In the lab, Cu2ZnGeSe4 (I-42m) shows a = 5.606 Å (reported as stannite, Cu/Zn disorder likely, X-ray diffraction). When stannite copper zinc germanium selenide in #121 is calculated with r²SCAN0, the unit-cell edge length a is 5.558 Å and the c is 11.227 Å.

In experiments on RuGa (Pm-3m), a = 3.01 Å (CsCl type). We ran r2SCAN on B2 RuGa in Pm-3m and found that its unit-cell edge length a is 2.998 Å.

Experiment gives HoFeO3 (Pnma) a = 5.582, b = 7.585, c = 5.268 Å (orthorhombic perovskite, 7 K, Pnma setting, powder X-ray diffraction, on the paper's own axes). When HoFeO3 in Pnma is calculated with r²SCAN+D3, the unit-cell edge length a is 5.577 Å, the lattice constant b is 7.546 Å and the c is 5.218 Å.

When CdSiO3 (P21/c) is measured, a = 6.946, b = 7.256, c = 15.07 Å (on the paper's own axes). We ran r2SCAN on cadmium metasilicate in #14 and found that its unit-cell edge length a is 6.978 Å, its lattice constant b is 7.278 Å, its c is 15.083 Å and its β angle is 94.84 degrees.

Measurements on Yb2Ti2O7 (Fd-3m) find a = 10.02 Å (cubic pyrochlore, 250 K, neutron powder diffraction). We ran HSEsol on Yb2Ti2O7 in Fd-3m and found that its unit-cell edge length a is 9.925 Å.

In the lab, NbAu2 (P6/mmm) shows a = 4.61, c = 2.72 Å (diffraction). When NbAu2 in P6/mmm is calculated with vdW-DF-cx, the unit-cell edge length a is 4.631 Å and the c is 2.733 Å.

When Sr2Si5N8 in Pmn21 is calculated with rVV10, the unit-cell edge length a is 5.766 Å, the lattice constant b is 6.872 Å and the c is 9.434 Å.

When Y2Ti2O7 (Fd-3m) is measured, a = 10.095 Å (pyrochlore, X-ray diffraction). When pyrochlore Y2Ti2O7 in Fd-3m is calculated with r²SCAN+rVV10, the unit-cell edge length a is 10.072 Å.

Measurements on Cu (Fm-3m) find a = 3.615 Å (face-centered cubic, 300 K). We ran MS2 on copper and found that its unit-cell edge length a is 3.560 Å.

When MgB4 (Pnma) is measured, a = 5.464, b = 4.428, c = 7.472 Å (diffraction, on the paper's own axes). We ran HSE06 on magnesium tetraboride in #62 and found that its unit-cell edge length a is 5.445 Å, its lattice constant b is 4.372 Å and its c is 7.420 Å.

In the lab, KCl (Fm-3m) shows a = 6.29 Å (face-centered cubic, powder). When potassium chloride is calculated with SCAN, the unit-cell edge length a is 6.246 Å.

When KCN (Pmmn) is measured, a = 4.2 Å (neutron diffraction, on the paper's own axes). We ran PBE0 on potassium cyanide in #59 and found that its unit-cell edge length a is 4.233 Å, its lattice constant b is 6.177 Å and its c is 5.306 Å.